Simulation summary

| Formula | Space group | Case | measured | Functional | Remark | Result |
|---|---|---|---|---|---|---|
| CSi3 | P3m1 | +2.4% biaxial strain in the (0001) plane | - | r2SCAN | - | DOS within ~0.2 eV of E_F 0.086 states/eV per atom; ⟨σ_∥⟩ (tension positive) 5.786 GPa |
| CaMoO₃ | Cmcm | - | CaMoO3 (Pnma): volume 11.84 Å³/atom (diffraction) | PET-OMat-S (machine-learned potential) | doubtful: it relaxed to a cell whose proportions differ from the given one's by over 8% | average volume per atom 12.2 Å3/atom |
| Fe3Co2Mn7 | P-4m2 | - | - | RPBE | doubtful: it includes the strain energy of another functional's geometry | enthalpy of formation 0.20 eV/atom |
| S | P3121 | +0.75% biaxial strain in the (0001) plane | - | GW (G0W0 from PBEsol) | - | calculated E_g (direct) 3.377 eV |
| Ni₂InSn | Fm-3m | - | - | PW91 | - | calculated bandgap energy 0.00 eV |
| Al₂PBi | R-3m | (0001) biaxial strain, ε = +2.4% | - | PBE | - | total density of states (TDOS) at E_F 0.415 states/eV per atom; Fermi-surface average of v_F 9.303 10⁵ m/s |
| K₂Cd₃Ga₃ | R3m | - | - | PBEsol | - | average volume per atom 23.5 Å3/atom |
| ordered RuGe₀.₂₅Si₀.₇₅ | R3 | - | - | PBEsol | - | enthalpy of formation -0.60 eV/atom |
| YNbO₄ | I-4m2 | uniaxial [110] strain of +2% | - | PBEsol | doubtful | m_h* (harmonic average over directions) 2.774 m_0 |
| Ca₂LaFeO₆ | R-3 | (0001) biaxial strain, ε = -3.6% | - | PBE | - | lattice parameter along the a axis 5.658 Å; length of lattice vector c 13.98 Å; density ρ 4.766 g/cm³; average nearest-neighbor distance ⟨d_NN⟩ 1.994 Å; shortest Fe–X distance (X in the first shell) 1.864 Å; longest center-to-vertex distance in the Fe coordination polyhedron 1.864 Å |
| Re3Mn3In2C2 | P4mm | +0.5% biaxial strain in the (110) plane | - | PBEsol | not the ground state | lattice parameter along the a axis 4.036 Å; length of lattice vector c 8.034 Å; density ρ 12.39 g/cm³; average nearest-neighbor distance ⟨d_NN⟩ 2.145 Å; shortest Mn–X distance (X in the first shell) 1.892 Å; longest center-to-vertex distance in the Mn coordination polyhedron 2.019 Å |
| BaSrTi2O6 | Cm | +3% biaxial strain in the (001) plane | - | PBE | - | m_h* (harmonic average over directions) 1.387 m_0; E_strained − E_unstrained 5.660 meV per atom; ⟨σ_∥⟩ (tension positive) 2.816 GPa |